Within DFT (PBE), MgTiO3 (magnesium metatitanate) (P4mm, tetragonal) is found to have a ΔEf of -2.74 eV/atom. In experiments on MgTiO3 (R-3), the formation enthalpy is -1572 kJ/mol (powder, 298 K, quoted from thermochemical tables). B4NP2As (Amm2) was studied in GFN1-xTB (tight binding), where its lowest q = 0 optical phonon frequency ν_opt (minus sign if imaginary) equals 165.7 cm-1. CsLiCrO4 (cesium lithium chromate) (F-43m, cubic) ((111) biaxial strain, ε = +3%) was studied in HSEsol, where its calculated direct gap Eg,dir equals 4.183 eV. Bi3Sn3Th2 (R-3m, rhombohedral) ([0001] axis strained by +3%, remaining dimensions unchanged) was studied in r2SCAN meta-GGA, where its nearest-neighbor distance averaged over all atoms equals 3.435 Å, its shortest Bi nearest-neighbour distance equals 3.435 Å and its longest Bi–neighbour distance in the first coordination sphere equals 3.500 Å. In3GaSbAs3 (R3m) (-1% biaxial strain in the (0001) plane) was studied in MACE-MPA-0 (machine-learned potential), where its E_strain equals 1.919 meV per atom and its ⟨σ∥⟩ (tension positive) equals -1.046 GPa. Within PBE+U, Mn2SrLiF8 (I422, tetragonal) is found to have a lattice parameter a of 5.462 Å and a c lattice constant of 10.85 Å. Within DFT (PBE), NiCo3Fe4 (P4/mmm, tetragonal) (+0.5% strain applied along the [110] axis) is found to have an average lateral strain of -0.217 %. Within B3LYP, TaScBa2O6 (Pmm2, orthorhombic) ((010) biaxial strain, ε = -2%) is found to have a calculated direct gap Eg,dir of 2.859 eV. When unstrained TaScBa2O6 (Fm-3m) is measured, the band gap is 4.66 eV (powder, diffuse reflectance). Within PW91, NbHfBa2O6 (P4/mmm, tetragonal) (pressure: 8 GPa) is found to have a density of states N(E) averaged over approximately EF ± 0.2 eV of 0.216 states/eV per atom. Within DFT-LDA, ZnSnO3 (zinc metastannate) (R3m, rhombohedral) (+2.4% biaxial strain parallel to (0001), zero out-of-plane strain) is found to have a lowest q = 0 optical phonon frequency ν_opt (minus sign if imaginary) of 124.6 cm-1. Within DFT (PBEsol), Mn3Ba2As2O2 (I4/mmm, tetragonal) (cell parameters taken from Ba2Zn3As2O2) is found to have a nearest-neighbor distance averaged over all atoms of 2.375 Å and an average distance from the Mn site to its 4 nearest neighbors of 2.304 Å. Within SCAN, NbTa2VN4 (P3m1, trigonal) (remark: doubtful: it includes the strain energy of another functional's geometry) is found to have a ΔEf of -0.91 eV/atom. Within r2SCAN meta-GGA, WMoGe2Si2 (Cm) is found to have a volume per atom of 14.2 Å³/atom. Within optB88-vdW, Mo3WS3Te5 (Cm, monoclinic) (shear strain of +3.6% between the [010] and [001] directions) is found to have a hole effective mass mh* harmonically averaged over directions of 1.951 m₀. Within DFT (PBE), WRb2Cl3I3 (R3m, rhombohedral) is found to have a density of states N(E) averaged over approximately EF ± 0.2 eV of 1.153 states/eV per atom. ZnSiO3 (zinc metasilicate) (C2/m, monoclinic) was studied in MACE-MPA-0 (machine-learned potential), where its Voigt–Reuss–Hill shear modulus equals 53.56 GPa, its VRH-averaged elastic modulus E equals 145.0 GPa, its Poisson's ratio from the Hill-averaged bulk and shear moduli equals 0.354, its aggregate compressional wave velocity VP equals 7.062 km/s, its polycrystalline transverse sound velocity equals 3.358 km/s and its Debye temperature (elastic) equals 523.9 K. Within PET-OMAD-S (machine-learned potential), Ti8CN3 (C222, orthorhombic) (pressure: 8 GPa) is found to have a volume per atom of 11.9 Å³/atom. SnZrSr2O6 (I4/m, tetragonal) ((100) biaxial strain, ε = -0.75%) was studied in DFT (PBEsol), where its c lattice constant equals 8.196 Å, its ρ equals 5.968 g cm⁻³, its nearest-neighbor distance averaged over all atoms equals 2.159 Å, its shortest Zr nearest-neighbour distance equals 2.057 Å, its longest Zr–neighbour distance in the first coordination sphere equals 2.078 Å and its lattice strain perpendicular to the (100) planes equals 0.599 %. SnGe4Si7 (Cm) was studied in r2SCAN meta-GGA, where its bulk modulus K equals 82 GPa. Within r2SCAN meta-GGA, Sn4ZnMgO10 (Amm2, orthorhombic) ((001) biaxial strain, ε = -2%) is found to have a calculated direct gap Eg,dir of 2.240 eV. HfZr3S8 (C2/m) was studied in DFT (PBE), where its ρ equals 4.797 g cm⁻³, its nearest-neighbor distance averaged over all atoms equals 2.610 Å, its lattice parameter a equals 15.12 Å, its cell parameter along the b axis equals 4.345 Å, its c lattice constant equals 7.570 Å and its β angle of the conventional unit cell equals 99.45 deg. InSc2N3 (P-3m1, trigonal) was studied in DFT (PBE), where its CBM effective mass equals 0.52 m₀. Within PBEsol+D3(BJ), CdTe5 (Pmna, orthorhombic) (+1% strain applied along the [010] axis) is found to have a calculated band gap Eg of 0.00 eV. PbCaTiSnO6 (I-4) was studied in SevenNet-0 (machine-learned potential), where its lowest q = 0 optical phonon frequency ν_opt (minus sign if imaginary) equals -101.8 cm-1.